How well do first-principles methods describe Tl4SnS4 (P21/c)?

Density
- calculated, HSE06 hybrid DFT: 6.36 g/cm³
- calculated, r2SCAN+rVV10: 6.96 g/cm³
- measured: 6.8 g/cm³ (monoclinic, calculated from X-ray cell)

Volume
- calculated, r2SCAN+rVV10: 28.22 Å³/atom
- calculated, HSE06 hybrid DFT: 30.86 Å³/atom
- measured: 28.52 Å³/atom (293 K, diffraction)

Band gap
- calculated, r2SCAN+rVV10: 1.80 eV
- calculated, HSE06 hybrid DFT: 2.14 eV
- measured: 1.31 eV
- measured: 2.0 eV